formula	symmetry	case	method	remark	result	experiment
Ga4AlP5	R3m	(11-20) surface, 3.8 Å film	revPBE	-	E_vac − E_CBM 3.45 eV	-
w-BN	P63mc	-	HSE06@PBE	-	calculated direct band gap 9.915 eV	BN (hexagonal (layered), P63/mmc): smallest direct gap = 6.42 eV (film, 300 K, photocurrent excitation spectroscopy)
trigonal Ge₇C	P3m1, No. 156	neutral Cᵢ defect, supercell of 32 atoms, under carbon-rich conditions	GGA-PBEsol	-	E_f 1.05 eV	-
monoclinic SnZrHf₂S₈	C2/m, No. 12	-	PET-MAD-S 1.6 (machine-learned potential)	-	formation energy -1.48 eV/atom	-
cubic Cd₄SeS₃	P-43m, No. 215	-	AM05	-	calculated band gap 0.95 eV	-
Ge5Si11	Pm	neutral Ge interstitial, 32-atom cell, Si-rich	DFT-LDA	doubtful: it includes the strain energy of another functional's geometry	E_f 3.13 eV	-
PtCu6	C2/m	(100) surface, 12.9 Å film	r²SCAN	-	calculated band gap 0.00 eV	-
beta-Ge3N4	P63/m	neutral N vacancy (site 1 of 2), 28-atom cell	GGA-PBEsol	doubtful: the moment doesn't fit the electron count, so bands are partly filled on this k-mesh	M_tot per cell 0.519 μ_B; highest spin magnetic moment among all atomic sites 0.063 μ_B	-
GaAl4P3Sb2	R3m	(11-20) surface, 4.1 Å film	GGA-PBE	-	ionization energy 5.63 eV	-
Ge2SiN4	P21/m	(010) surface, 6.1 Å film	GGA-PBEsol	-	calculated direct band gap 1.256 eV	-
monoclinic Pt₂GeSi	P2₁/m, No. 11	(010) surface, 5.5-Å-thick slab	GGA-PBE	-	surface energy γ 1.22 J/m²	-
trigonal WNbSe₂Te₂	P3m1, No. 156	neutral Nb_W defect, 24-atom simulation cell	GGA-PBEsol	doubtful	density of electronic states g(E) within roughly 0.4 eV on either side of the Fermi level 0.586 states/eV per atom	-
tetragonal Zr₂CN	P4/mmm, No. 123	-	GGA-PBEsol	-	cell volume per atom 12.2 Å3/atom	-
altaite (lead telluride)	-	neutral Pb_Te defect, 32-atom simulation cell	r²SCAN	-	mean outward relaxation of the nearest neighbours around the defect 0.019 Å; max. displacement of host atoms 0.019 Å	-
trigonal CdMgTe₂	P3m1, No. 156	-	GGA-PBE	-	lattice parameter a 4.643 Å; unit-cell parameter c 7.577 Å; crystallographic density Dx 4.601 g/cm3; average nearest-neighbor distance 2.833 Å; average distance from Te to its 4 nearest neighbors 2.843 Å	-
2H-silicon carbide	P6₃mc, No. 186	Sb_Si defect, biaxial ε∥ = -0.75% on (0001), 5.56% Sb	GGA-PBEsol	-	lattice parameter a 3.052 Å; unit-cell parameter c 5.135 Å; average of the 4 shortest interatomic distances from the doping site 2.055 Å; ΔV_atom/V_atom 1.260 %	-